DFT results

In the lab, unstrained AlZr3 (Pm-3m) shows a band gap of 0 eV (a metal, no gap). With HSE, we obtain for AlZr3 (#59) (on the lattice of Zr3Sn) a calculated band gap of 0.0 eV.
Calculations on MgSe2 (#58) with LDA yield a calculated band gap of 0.9 eV.
With HSE, we obtain for Ag2La2O5 (#12) a calculated band gap of 0.0 eV.
With r²SCAN, we obtain for Pd2V (#71) (-1.6% uniaxial strain along [001]) a calculated band gap of 0.0 eV.
When CaO6Ta2 (phase not stated) is measured, the band gap is 4.0 eV. With HSEsol, we obtain for CaO6Ta2 (#123) a calculated band gap of 3.4 eV.
With HLE16, we obtain for ordered Hg0.5Zn0.5S (#33) (-1% biaxial strain in the (001) plane) a calculated band gap of 2.0 eV.
Calculations on AgCuGa2TeS3 (Cm) with WC (remark: doubtful: the gap is so narrow that the bands may be crossed or inverted) yield a calculated band gap of 0.1 eV.
Calculations on Hf2N2S (#71) (-2.4% uniaxial strain along [010]) with HSE yield a calculated band gap of 3.2 eV.
Calculations on GaInSe3TeZn (#1) with r²SCAN yield a calculated band gap of 1.5 eV.
With vdW-DF-C09, we obtain for ordered HgGaS1.5Se0.5 (#8) (on the lattice of In2Ga2S3Se) a calculated band gap of 0.0 eV.
Calculations on Ag3CuIn2 (#6) with HISS yield a calculated band gap of 0.0 eV.
Calculations on Bi3Br2ISr6 (#12) with TASK yield a calculated band gap of 2.2 eV.
Calculations on CsNaS (#187) with DD-PBE0 yield a calculated band gap of 3.6 eV.
With HSE06+D3(BJ), we obtain for As3SbSe2Te4 (#160) a calculated band gap of 0.3 eV.
In experiments on unstrained AlRu (Pm-3m), the band gap is 0 eV (metallic, no gap). Calculations on B2 AlRu (#221) (-3% uniaxial strain along [111]) with HSE yield a calculated band gap of 0.0 eV.
With r²SCAN, we obtain for GeSi4Sn (#119) (+1.2% shear strain between [110] and [001]) a calculated band gap of 0.4 eV.
Calculations on ordered Cd0.75Zn0.25S (#25) with r²SCAN yield a calculated band gap of 1.7 eV.
Calculations on HfSi6TaTi (#3) with GGA-PBEsol yield a calculated band gap of 0.0 eV.
With vdW-DF3-opt1, we obtain for BaBi2Se4 (R-3m) (on the lattice of BaBi2S4) a calculated band gap of 0.5 eV.
Calculations on AlCu2Mg8Zn (#89) with MS-PBEl yield a calculated band gap of 0.0 eV.
With DD-r2SCANH, we obtain for LaLuV2O8 (I-4m2) (+0.5% biaxial strain in the (001) plane) a calculated band gap of 5.6 eV.
Calculations on ordered MgS0.8Te0.2 (#119) (+2% biaxial strain in the (001) plane, other dimensions held) with GGA-PBEsol yield a calculated band gap of 1.6 eV.
Calculations on Ba2Ga2Sr (#164) with vdW-DF3-opt2 yield a calculated band gap of 0.0 eV.
Calculations on AsB4N2P (#6) with HSE (remark: doubtful) yield a calculated band gap of 0.4 eV.
Calculations on WMo2Se2Te4 (P3m1) (+2% biaxial strain in the (0001) plane) with HSE yield a calculated band gap of 0.6 eV.
Calculations on TiMn2Si (Fm-3m) with r²SCAN (remark: doubtful) yield a calculated band gap of 0.0 eV.
In experiments on La2Sb (I4/mmm), the band gap is 0 eV (a metal, no gap). With HISS, we obtain for La2Sb (#129) a calculated band gap of 0.0 eV.
Calculations on ordered Ga0.75Al0.25As0.5Sb0.5 (#25) (on the lattice of Ga3AlP2Sb2) with GW (G0W0 from HSE06) yield a calculated band gap of 1.2 eV.
Experimentally, BaOSZn (Cmcm) has a band gap of 3.9 eV (powder, diffuse reflectance). With GGA-PBEsol, we obtain for BaOSZn (#63) a calculated band gap of 2.2 eV.
Calculations on In3S2Sb (#69) with TM yield a calculated band gap of 0.0 eV.
Calculations on NiPt7 (#225) with r2SCAN+rVV10 yield a calculated band gap of 0.0 eV.
With LC-ωPBE+SOC, we obtain for K3Ag3P2 (R-3m) a calculated band gap of 5.6 eV.